First-principles data

Ca2SiO4 [P21/m, no. 11] was studied in MACE-MPA-0 (machine-learned potential), where its formation energy equals -3.19 eV/atom. Experimentally, Ca2SiO4 (phase not stated) has a formation enthalpy of -538.5 kcal/mol, or -3.336 eV/atom (298 K).

BaSrF2 [R-3m] was studied in PBEsol (remark: without LO-TO splitting), where its highest zone-center phonon equals 281 cm-1.

BaSrAg2S2Se [Cm, no. 8] (at a pressure of 3 GPa) was studied in HSE12, where its computed band gap equals 2.20 eV.

Within PBEsol+DMFT, CuO [P42/mmc, no. 131] (-2.4% uniaxial deformation along [100], cell otherwise fixed) is found to have a largest lasting moment of a d shell in the paramagnet of 0.833 μB and a largest instantaneous moment of a d shell of 0.939 μB.

Within PBEsol, Fe5Al2 [R-3m, no. 166] is found to have a volume of 11.6 Å³/atom.

GaAl2P3 [Imm2, no. 44] (at a pressure of 8 GPa) was studied in HSE06, where its computed band gap equals 2.13 eV.

W2CoCu [Pmm2, no. 25] was studied in r2SCAN+rVV10, where its computed band gap equals 0.00 eV.

Within r²SCAN, HfZrGa2 [Amm2] is found to have a formation energy of -0.67 eV/atom.

BiSF [P3m1, no. 156] was studied in r2SCAN+rVV10, where its volume equals 20.0 Å³/atom.

Within r²SCAN, zinc-blende BeSe [F-43m] (+1% biaxial strain in the (001) plane, other dimensions held) (remark: without LO-TO splitting) is found to have a highest zone-center phonon of 483 cm-1. As measured, BeSe (F-43m) has a highest zone-centre phonon of 501 cm⁻¹ (film, Raman scattering).

Within rMS-RPBEl, CaMgIn [I4/mmm] is found to have a volume of 29.3 Å³/atom.

Ca5Bi2O2 [P4/mmm, no. 123] was studied in WC, where its formation energy equals -1.94 eV/atom.

Within GFN1-xTB (tight binding), MgBi2Te4 [R-3m, no. 166] is found to have a lowest optical phonon at the zone centre (negative if imaginary) of 27.20 cm⁻¹.

RuGa2 [Fddd, no. 70] (+2.25% biaxial strain parallel to (001)) was studied in r²SCAN, where its lattice constant a equals 4.834 Å, its lattice constant b equals 8.374 Å, its lattice constant c equals 8.565 Å, its density equals 9.216 g/cm³, its mean distance to the nearest neighbour equals 2.546 Å and its shortest distance from Ga to its first shell of neighbours equals 2.546 Å. When RuGa2 (orthorhombic TiSi2 type, Fddd) is measured, a = 8.19, c = 8.712 Å (ceramic, powder XRD, on the paper's own axes).

TaB2 [P63/mmc, no. 194] was studied in r2SCAN-L, where its volume equals 9.8 Å³/atom. Experimentally, TaB2 (P6/mmm) has a volume of 8.93 Å³/atom (diffraction).

RaPbSe2 [R-3m, no. 166] was studied in r2SCAN+SOC, where its formation energy equals -1.37 eV/atom.

Al3BN2P2 [P-4m2] (+0.8% biaxial strain in the (001) plane) was studied in TASK, where its computed smallest direct gap equals 1.223 eV.

Lu2CS [P63/mmc] was studied in PBEsol (remark: without LO-TO splitting), where its highest zone-center phonon equals 555 cm-1.

BeZnSeTe [P3m1, no. 156] was studied in r²SCAN, where its formation energy equals -0.67 eV/atom.

Within PBEsol, Ta4VC2N3 [P3m1] is found to have a formation energy of -0.90 eV/atom.

SrMgZn2 [Amm2, no. 38] was studied in r²SCAN, where its density of states within about 0.2 eV of the Fermi level equals 0.506 states/eV per atom, its mean Fermi velocity equals 6.129 10⁵ m/s, its Drude plasma energy (mean over directions) equals 5.116 eV and its resistivity times mean free path, ρλ (mean over directions) equals 14.48 10⁻¹⁶ Ω m².

Within HSE06, ordered Cs1.5Li1.5P [R-3m, no. 166] is found to have a density of 3.114 g/cm³, a mean distance to the nearest neighbour of 2.880 Å, a lattice constant a of 6.427 Å, a lattice constant c of 21.53 Å and a mean distance from the P site to its 3 nearest neighbours of 2.390 Å.

Within PBEsol, BaLaZn2Si2 [P-3m1, no. 164] (remark: without LO-TO splitting) is found to have a highest zone-center phonon of 307 cm-1.

Within WC, CaAlIn [I4/mmm, no. 139] is found to have a density of states within about 0.2 eV of the Fermi level of 0.521 states/eV per atom.

ordered Mg0.75Hg0.25O [Cmmm, no. 65] was studied in SevenNet-l3i5 (machine-learned potential), where its shear modulus (Hill average) equals 51.75 GPa, its Young's modulus (Hill average) equals 139.4 GPa, its Poisson's ratio (Hill average) equals 0.347, its longitudinal speed of sound in a polycrystal equals 5.960 km/s, its transverse speed of sound in a polycrystal equals 2.882 km/s and its elastic Debye temperature equals 430.5 K.

chalcopyrite AgAlS2 (at a pressure of 0.5 GPa) was studied in r²SCAN, where its static dielectric constant equals 7.6.

Cd2Hg3S3Se2 [Imm2, no. 44] (-1.2% biaxial strain parallel to (001)) was studied in r²SCAN, where its energy relative to the unstrained cell equals 1.020 meV/atom and its mean in-plane stress, positive in tension equals -0.506 GPa.

Within HSE06, InAlPSb [Pmm2, no. 25] (at a pressure of 1.5 GPa) is found to have a computed band gap of 0.94 eV.

Ca2Cu4SeO3 [Cm] was studied in SevenNet-l3i5+D3(BJ) (machine-learned potential), where its formation energy equals -1.13 eV/atom.

Ge8SiC [Imm2, no. 44] (-3.6% biaxial strain parallel to (001)) was studied in GFN1-xTB (tight binding), where its volume equals 20.8 Å³/atom.

Within PBEsol, LiAlI4 [I-4, no. 82] is found to have a lowest optical phonon at the zone centre (negative if imaginary) of 28.01 cm⁻¹.

CaAl2Ge2 [P-3m1, no. 164] was studied in r²SCAN (remark: without LO-TO splitting), where its highest zone-center phonon equals 318 cm-1.